HSE06@PBE gives tetragonal Sr<sub>2</sub>AgGaO<sub>4</sub> (P4/mmm, #123) a theoretical band gap of 2.80 eV.
PET-MAD-S 1.6 (machine-learned potential) predicts that orthorhombic Hf<sub>2</sub>ZrRuN<sub>4</sub> (Pmmm, #47) (+0.8% (001) biaxial strain) has an energy relative to the unstrained cell of 1.925 meV/atom and a mean in-plane stress, positive in tension of 3.402 GPa.
rev-vdW-DF2 gives RhCo (P-6m2) a formation energy of 0.07 eV per atom.
HSEsol gives monoclinic GeC<sub>3</sub>O<sub>8</sub> (C2, #5) (ε = +3% along [100], all other strain components zero) a theoretical band gap of 6.37 eV.
WC gives CsCl-type ruthenium monosilicide (Pm-3m, #221) (remark: doubtful) a density of states within about 0.2 eV of the Fermi level of 0.130 states/eV per atom.
vdW-DF2 predicts that B2NP (P-6m2) has a bulk modulus of 80 GPa.
Measurements on SrZrO3 (Pnma) find a volume of 13.79 Å³/atom (diffraction). GGA-PBE gives rhombohedral strontium zirconium oxide (R3m, #160) a volume of 14.6 Å³ per atom.
MACE-MPA-0 (machine-learned potential) predicts that monoclinic lithium bismuthate (C2/c, #15) has a formation energy of -1.34 eV per atom.